Pressure slope of the gap, by material and method

chalcopyrite CdSnP2 (I-42d). Calculations give 72.2 meV/GPa with r2SCAN+rVV10. Experiment gives 73 meV/GPa (300 K, absorption).

pyrite FeS2 (Pa-3). Calculations give -13 meV/GPa with r2SCAN. In the lab it is -11.3 meV/GPa (pyrite, linear decrease up to 28 GPa).

BN (P63/mmc). Calculations give -196 meV/GPa with r2SCAN+rVV10. Measurements give -36 meV/GPa (for the indirect gap, from the optical absorption edge).

wurtzite ZnO (P63mc). Calculations give 10 meV/GPa with r2SCAN. Measurements give 23.6 meV/GPa (wurtzite, powder, A-exciton ground state, micron-size particles, optical absorption).

zinc-blende GaSb (F-43m). Calculations give 136 meV/GPa with r2SCAN+rVV10. Measurements give 140 meV/GPa (direct), 145 meV/GPa (direct), 147 meV/GPa (direct) and 148 meV/GPa (zincblende, direct gap, linear coefficient).

rock-salt NaI. Calculations give 174 meV/GPa with r2SCAN+rVV10. In the lab it is 143 meV/GPa (NaCl structure, from shift of lowest exciton absorption peak, up to 3 kbar, UV absorption under pressure).

3C-GaP. Calculations give -18.9 meV/GPa with r2SCAN. Measurements give -11 meV/GPa (indirect, Gamma-X), -14 meV/GPa (zincblende, indirect gap) and -11.1 meV/GPa (zincblende, 300 K).

c-Si. Calculations give -18.2 meV/GPa with r2SCAN. In the lab it is -14.1 meV/GPa (indirect), -14 meV/GPa (diamond, 290 K) and -14.4 meV/GPa (298 K, indirect gap).